Calculated properties

Formula, Space group, Functional, Result, expt.
BeSiN2, Pca21, r²SCAN, mean atomic volume 8.6 Å3/atom, BeSiN2 (Pna21): volume 8.36 Å³/atom (diffraction)
GeSc2Te4, I-4m2, r2SCAN+rVV10, total energy with respect to the R3m structure 46.90 meV per atom, -